Simulation summary

Within mBJ, GeBi2Te4 (space group R-3m) is found to have an electron band mass of 0.14 m0.
Within G0W0+BSE, AgCuBi2O2S2 (space group P-4m2) is found to have a median of the optical transition energies of 4.247 eV.
Within r2SCAN+D3(BJ), HfZr2S3Se3 (space group R3) (-1.5% axial strain along [11-20] at fixed cross-section) (remark: doubtful) is found to have an electron band mass of 0.55 m0.
CdZn3O4 (space group P-4m2) was studied in WC, where its volume per atom equals 12.7 Å^3/atom.
Within AM05, FeRu5Si4 (space group P4/mmm) (remark: not the ground state) is found to have a spin polarization near the Fermi level of -6.73 % and a max. atomic spin moment ms of 2.901 μB.
Mg3NbIr4 (space group P4/mmm) was studied in r2SCAN+SOC, where its mean density of states in a window of roughly ±0.4 eV centred on EF equals 0.247 states/eV per atom.
VMo3 (space group Fm-3m) was studied in DFT (PBEsol) (remark: without LO-TO splitting), where its maximum zone-center phonon frequency (no LO-TO splitting) equals 280 cm^-1.
InB3AsPSb2 (space group I212121) was studied in MACE-MPA-0 (machine-learned potential), where its E_form equals 0.22 eV/atom.
La2IrO5 (space group I4/m) (+1.6% biaxial strain in the (100) plane) was studied in OFR2, where its calculated electronic band gap equals 0.00 eV.
Nb2VNi (space group Ama2) (uniaxial strain ε = +0.8% along [010]) was studied in DFT (PBEsol), where its mean density of states in a window of roughly ±0.2 eV centred on EF equals 1.349 states/eV per atom, its strain-induced change in total energy equals 0.645 meV per atom and its uniaxial tensile stress (negative in compression) equals 1.639 GPa.
Within DFT (PBEsol), Nb3In (space group Pm-3n) (+1.5% uniaxial strain along [110]) is found to have a calculated electronic band gap of 0.00 eV. As measured, unstrained Nb3In (Pm-3n) has a band gap of 0 eV (a metal, no gap).
Within r2SCAN+D3(BJ), monoclinic tetrathiafulvalene (C6H4S4) (pressure: 6 GPa) is found to have a volume per atom of 10.9 Å^3/atom. In experiments on C6H4S4 (P21/c) at ambient pressure, the volume is 13.85 Å³/atom (98 K, diffraction).